Q: What does r2SCAN meta-GGA give for TaFe2Ca2N5 (Pbam)?
A: The largest atomic moment is 3.11 μB, the magnetisation is 0.00 T and the lead of parallel spins over the best other order is -564 meV per magnetic atom.

Task: estimate the r2SCAN meta-GGA result for CrTaTi (C2).
Answer: largest atomic moment 2.63 μB, magnetisation 0.01 T and size of the spin polarisation at Fermi level 4 %

Task: estimate the r2SCAN+rVV10 result for CuAlSnF7 (P1) (remark: the magnetic order is undecided).
Answer: largest atomic moment 0.75 μB, magnetisation 0.01 T, size of the spin polarisation at Fermi level 43 % and lead of parallel spins over the best other order 2 meV per magnetic atom

Q: What does r2SCAN+U give for Cu3FeGaRh3O9 (P3m1) (remark: the magnetic order is undecided)?
A: The largest atomic moment is 3.61 μB and the magnetisation is 0.00 T.

Task: estimate the r2SCAN meta-GGA result for InCo6N3 (Pmm2) (remark: the magnetic order is undecided).
Answer: largest atomic moment 2.08 μB, magnetisation 0.81 T, size of the spin polarisation at Fermi level 50 % and lead of parallel spins over the best other order 0.0 meV per magnetic atom

Task: estimate the r2SCAN meta-GGA result for Nb2CoN3 (P-62m) (remark: the magnetic order is undecided).
Answer: largest atomic moment 1.81 μB, magnetisation 0.32 T and size of the spin polarisation at Fermi level 25 %

Task: estimate the r2SCAN meta-GGA result for GaFeNbLi (F-43m).
Answer: largest atomic moment 1.73 μB, magnetisation 0.22 T, size of the spin polarisation at Fermi level 100 % and lead of parallel spins over the best other order 6 meV per magnetic atom

Task: estimate the r2SCAN meta-GGA result for ZrFeCo4Al2 (I41/amd).
Answer: largest atomic moment 2.98 μB, magnetisation 0.69 T, size of the spin polarisation at Fermi level 99 % and lead of parallel spins over the best other order 58 meV per magnetic atom

Q: What does r2SCAN meta-GGA give for SnFeW2 (Pmmm) (remark: the magnetic order is undecided)?
A: The largest atomic moment is 2.96 μB, the magnetisation is 0.44 T, the size of the spin polarisation at Fermi level is 12 % and the lead of parallel spins over the best other order is 0.0 meV per magnetic atom.

Q: What does r2SCAN meta-GGA give for Ag2FeMg (Cmcm) (remark: the magnetic order is undecided)?
A: The largest atomic moment is 2.95 μB, the magnetisation is 0.49 T, the size of the spin polarisation at Fermi level is 27 % and the lead of parallel spins over the best other order is 0.0 meV per magnetic atom.

Task: estimate the r2SCAN meta-GGA result for PdCo (Cmcm).
Answer: largest atomic moment 2.20 μB, magnetisation 1.06 T, size of the spin polarisation at Fermi level 60 % and lead of parallel spins over the best other order 57 meV per magnetic atom
Measurements on PdCo (alloy, Fm-3m) find an ordered moment of 2 μB (for Co, neutron diffuse scattering). Measurements on PdCo (Fm-3m) find a saturation moment per atom of 1.16 μB (extrapolated to 0 K and infinite field, magnetic induction).

Q: What does r2SCAN meta-GGA give for Ta3O4N (C2/m)?
A: The largest atomic moment is 0.38 μB, the magnetisation is 0.11 T, the size of the spin polarisation at Fermi level is 48 % and the lead of parallel spins over the best other order is 8 meV per magnetic atom.

Task: estimate the r2SCAN meta-GGA result for BaTi3Ga5 (C2/m).
Answer: largest atomic moment 0.79 μB, magnetisation 0.00 T, size of the spin polarisation at Fermi level 0.00 % and lead of parallel spins over the best other order -22 meV per magnetic atom

Q: What does r2SCAN+U give for TiCa4O5 (Cmcm)?
A: The largest atomic moment is 1.20 μB, the magnetisation is 0.00 T and the lead of parallel spins over the best other order is -235 meV per magnetic atom.

Task: estimate the r2SCAN meta-GGA result for ZrNb2O5 (C2/m).
Answer: largest atomic moment 0.20 μB, magnetisation 0.00 T and lead of parallel spins over the best other order -4 meV per magnetic atom

Q: What does r2SCAN+U give for Fe2FrCl7 (R-3m) (remark: the magnetic order is undecided)?
A: The largest atomic moment is 4.03 μB, the magnetisation is 0.00 T and the lead of parallel spins over the best other order is 0.0 meV per magnetic atom.